zinc-blende gallium monophosphide (F-43m) was studied in SevenNet-0 (machine-learned potential), where its volume equals 20.9 Å³ per atom. As measured, it has a volume of 20.24 Å³/atom (diffraction).
Within GGA-PBEsol, Ga4AsP3 (P-43m) is found to have a formation energy of -0.38 eV per atom.
Within rigid-ion Morse (force field), SnGeO4 (Cmmm) (+1% (001) biaxial strain) is found to have a lowest optical phonon at the zone centre (negative if imaginary) of 168.3 cm⁻¹.
Within HSE, Ga2YBN4 (P3m1) is found to have a calculated smallest direct gap of 2.653 eV.